{"compound": "GeBiSbTe4", "space_group": "C2/m", "system": "+2% biaxial strain in the (001) plane", "method": "PET-OMat-S (machine-learned potential)", "volume [Å³/atom]": 31.7}
{"compound": "Na4Mg2SeS3", "space_group": "Pmm2", "method": "PBEsol", "energy relative to the Fmm2 order [meV/atom]": 0.878}
{"compound": "MnSe (manganese(II) selenide)", "space_group": "P6_3/mmc", "method": "PBEsol", "remark": "doubtful", "formation energy [eV/atom]": -0.39, "expt.": "MnSe (Fm-3m): formation enthalpy = -0.8109 eV/atom (powder, 298 K, Knudsen effusion at 1414-1628 K)"}
{"compound": "InGa2Sb3", "space_group": "P3m1", "method": "PBE", "lattice constant a [Å]": 4.494, "lattice constant c [Å]": 11.04, "density [g/cm³]": 5.330, "mean distance to the nearest neighbour [Å]": 2.719}
{"compound": "AlBP2", "space_group": "R3m", "method": "r2SCAN", "remark": "without LO-TO splitting", "highest zone-center phonon frequency [cm-1]": 712}
{"compound": "GeAlAsSe", "space_group": "P4/mmm", "method": "PET-OMat-S (machine-learned potential)", "shear modulus (Hill average) [GPa]": 42.41, "Young's modulus (Hill average) [GPa]": 106.1, "elastic constant C11 [GPa]": 131.0, "elastic constant C12 [GPa]": 58.10, "elastic constant C13 [GPa]": 27.59, "elastic constant C33 [GPa]": 150.9}
{"compound": "Gd4Ir3Ge8", "space_group": "Pmm2", "method": "PBE+U", "largest spin moment on one atom [μB]": 6.930}
{"compound": "Pb2F3Cl", "space_group": "R3m", "method": "SevenNet-0 (machine-learned potential)", "remark": "without LO-TO splitting", "highest zone-center phonon frequency [cm-1]": 294}
{"compound": "ordered Hf0.5Zr0.25Ti0.25O2", "space_group": "Pmm2", "method": "revPBE", "remark": "doubtful: it includes the strain energy of another functional's geometry", "formation energy [eV/atom]": -3.04}
{"compound": "ordered SnSi1.5Ge0.5C2", "space_group": "P3m1", "system": "-0.75% (0001) biaxial strain", "method": "LAK", "density of states within about 0.2 eV of the Fermi level [states/eV per atom]": 0.145}
{"compound": "ordered In0.75Ga0.25P", "space_group": "Pmm2", "method": "PBEsol", "longest distance from In to its first shell of neighbours [Å]": 2.554}
{"compound": "Nb2O5 (niobia)", "space_group": "Pmm2", "system": "+4.5% (001) biaxial strain", "method": "PBE", "lattice constant a [Å]": 4.012, "lattice constant b [Å]": 7.749, "lattice constant c [Å]": 6.076, "density [g/cm³]": 4.674, "mean distance to the nearest neighbour [Å]": 1.971, "shortest distance from O to its first shell of neighbours [Å]": 1.911, "expt.": "unstrained Nb2O5 (phase not stated): density = 4.47 g/cm³"}